{"compound": "HgSiSbH", "space_group": "P3m1", "method": "rev-vdW-DF2", "me* [m0]": 0.34}
{"compound": "SrAg2AlGe", "space_group": "Imm2", "method": "GGA-PBEsol", "remark": "without LO-TO splitting", "highest optical phonon frequency at Γ [cm^-1]": 262}
{"compound": "SrSnN", "space_group": "P4/nmm", "method": "PET-OMAD-S (machine-learned potential)", "remark": "without LO-TO splitting", "highest optical phonon frequency at Γ [cm^-1]": 620}
{"compound": "TaV2W2Mo", "space_group": "Amm2, No. 38", "method": "r²SCAN", "N(E) within ~0.2 eV of EF [states/eV per atom]": 0.832, "directionally averaged bare plasma frequency [eV]": 6.538, "ρ0λ averaged over transport directions [10⁻¹⁶ Ω m²]": 6.900}
{"compound": "HgPb2Sn2Te5", "space_group": "Imm2", "method": "r²SCAN", "softest optical mode frequency at q = 0 (negative if unstable) [cm^-1]": -27.73}
{"compound": "Sr2CaI6", "space_group": "P-62m", "method": "r²SCAN", "static dielectric constant": 15.7}
{"compound": "NbIr2Cu", "space_group": "I4/mmm, No. 139", "method": "r²SCAN", "phonon-limited basal-plane resistivity at room temperature [μΩ-cm]": 16.82, "c-axis electron-phonon resistivity at room temperature [μΩ-cm]": 8.344, "electron-phonon coupling strength λ": 0.349, "electron mean free path (EMFP) at room temperature [nm]": 7.983}
{"compound": "Fr2CuAgTiSe4", "space_group": "C222", "system": "on the lattice of Fr2CuAgTiTe4", "method": "HSE", "calculated Eg (direct) [eV]": 2.683}
{"compound": "MgBeSn2P4", "space_group": "I-4, No. 82", "method": "r²SCAN", "me* [m0]": 0.26}
{"compound": "CdHg3Se2Te2", "space_group": "Cmm2, No. 35", "method": "DFT-LDA", "B0 [GPa]": 55}
{"compound": "Mg5ZnTe2SSe3", "space_group": "P1, No. 1", "method": "OFR2", "V/N [Å³/atom]": 26.5}
{"compound": "Mg6ZrO8", "space_group": "Fm-3m, No. 225", "method": "GGA-PBEsol", "static dielectric constant": 12.5}
{"compound": "weberite Sr2Sb2O7", "system": "biaxial ε∥ = -2.4%, (001) plane", "method": "MACE-MPA-0 (machine-learned potential)", "V/N [Å³/atom]": 13.6}
{"compound": "IrNi4Zn5", "space_group": "P4/mmm", "method": "MACE-MPA-0 (machine-learned potential)", "G_Hill [GPa]": 53.34, "E_VRH [GPa]": 143.0, "C11 [GPa]": 171.7, "C12 [GPa]": 139.8, "C13 [GPa]": 135.3, "C33 [GPa]": 182.5}
{"compound": "GaIn2B2As5", "space_group": "Cm, No. 8", "method": "r²SCAN", "orientationally averaged effective hole mass (harmonic average) [m0]": 0.114, "maximum zone-centre phonon frequency ω_max of the modelled cell [cm^-1]": 561.3, "mixing energy relative to GaB4As5 and GaIn4As5 in the Cm structure [meV atom⁻¹]": 181.3}
{"compound": "La2Hf2O7", "space_group": "C2/m", "method": "HSE", "formation energy [eV/atom]": -3.65}
{"compound": "beta-Ga2O3", "space_group": "C2/m", "system": "-2.4% uniaxial strain along [100]", "method": "GGA-PBEsol", "remark": "without LO-TO splitting", "highest optical phonon frequency at Γ [cm^-1]": 734, "measured": "Ga2O3 (C2/m): highest zone-centre phonon = 767 cm⁻¹ (at room temperature, by Raman scattering, on a single crystal)"}
{"compound": "Ta2WN3", "space_group": "P-62c, No. 190", "method": "PET-OMat-S (machine-learned potential)", "V/N [Å³/atom]": 11.4}
{"compound": "ZrPtSn", "space_group": "F-43m", "system": "+3% uniaxial strain along [001]", "method": "r²SCAN", "V/N [Å³/atom]": 21.9}
{"compound": "Eu2O2S", "space_group": "P-3m1, No. 164", "method": "BEEF-vdW", "calculated electronic band gap [eV]": 0.00}
{"compound": "Cd4ZnS3Se2", "space_group": "R3m", "method": "HSEsol", "me* [m0]": 0.14}
{"compound": "LaWN3", "space_group": "Cmcm, No. 63", "method": "HLE16", "remark": "doubtful", "orientationally averaged effective hole mass (harmonic average) [m0]": 1.703}
{"compound": "Cs2HfSe3", "space_group": "Cmcm, No. 63", "method": "AM05", "formation energy [eV/atom]": -1.52}
{"compound": "L12 Ni3Pd", "method": "r²SCAN", "N(E) within ~0.2 eV of EF [states/eV per atom]": 1.293, "spin polarization around the Fermi energy [%]": -79.53, "maximum local spin moment [μ_B]": 0.841}